DFT results

Task: estimate the PBEsol result for rhombohedral scandium manganese molybdenum oxide Sc$_{2}$MnMoO$_{6}$ (R3, #146) (remark: doubtful).
Answer: volume 11.2 A^3/atom

Q: What does HSE06+D3(BJ) give for monoclinic HfTiS$_{3}$Se (Cm, #8) (on the lattice of HfZrS3Se)?
A: The calculated band gap is 1.18 eV.

Task: estimate the PET-OMAD-S (machine-learned potential) result for hcp cadmium (at 3 GPa).
Answer: volume 19.9 A^3/atom
Experimentally, Cd (P63/mmc) at ambient pressure has a volume of 21.59 Å³/atom (diffraction).

Task: estimate the WC result for monoclinic zirconium titanium oxide ZrTi$_{3}$O$_{8}$ (Pm, #6) (+2.4% uniaxial strain along [010], other dimensions held).
Answer: directionally averaged hole effective mass (harmonic mean) 1.480 mₑ

Task: estimate the HSE06 result for monoclinic Sc$_{6}$CN$_{2}$ (C2/m, #12).
Answer: density of states within about 0.2 eV of the Fermi energy 0.444 states/eV per atom

Q: What does PET-OMat-S (machine-learned potential) give for tetragonal WMo$_{6}$ intermetallic (I4/mmm, #139)?
A: The bulk elastic modulus is 254 GPa.

Q: What does PBEsol give for cubic manganese aluminum (Pm$\bar{3}$m, #221)?
A: The magnetization M is 0.93 μB/atom.

Q: What does MACE-MPA-0+D3(BJ) (machine-learned potential) give for rhombohedral gold aluminum gallium oxide Au$_{2}$AlGaO$_{4}$ (R$\bar{3}$m, #166) (on the lattice of Ag2AlGaO4)?
A: The shear modulus (VRH average) is 61.86 GPa, the Young's modulus (Voigt–Reuss–Hill average) is 164.6 GPa, the elastic stiffness constant C$_{11}$ is 249.1 GPa, the elastic stiffness constant C$_{12}$ is 105.2 GPa, the elastic stiffness constant C$_{13}$ is 93.36 GPa and the elastic stiffness constant C$_{33}$ is 401.9 GPa.

Q: What does HSE06 give for tetragonal sodium lutetium oxide NaLuO$_{2}$ (I4$_{1}$/amd, #141)?
A: The calculated band gap is 5.74 eV.

Task: estimate the HSE06 result for rhombohedral scandium indium tungsten oxide Sc$_{3}$In$_{3}$WO$_{12}$ (R3, #146).
Answer: formation energy per atom -2.59 eV/atom

Task: estimate the MACE-MPA-0 (machine-learned potential) result for hexagonal MoPt$_{5}$ intermetallic (P$\bar{6}$2m, #189).
Answer: bulk elastic modulus 257 GPa

Q: What does LDA give for rock salt scandium nitride?
A: The density of states within about 0.2 eV of the Fermi energy is 0.034 states/eV per atom.

Task: estimate the r2SCAN result for monoclinic Mn$_{2}$Ru$_{5}$RhGa$_{4}$ intermetallic (Cm, #8) (+1% biaxial strain in the (010) plane) (remark: not the ground state).
Answer: volume 13.6 A^3/atom

Q: What does LDA give for tetragonal MoNi$_{5}$Al$_{4}$ intermetallic (P4/mmm, #123)?
A: The density of states within about 0.2 eV of the Fermi energy is 0.594 states/eV per atom.

Task: estimate the r2SCAN result for A15 V$_{3}$Au (+2% uniaxial strain along [110], other dimensions held).
Answer: calculated band gap 0.00 eV
In the lab, unstrained V3Au (A15, Pm-3n) shows a band gap of 0 eV (a metal, no gap).

Task: estimate the vdW-DF result for ScCuTe2 (R-3m).
Answer: volume 26.5 A^3/atom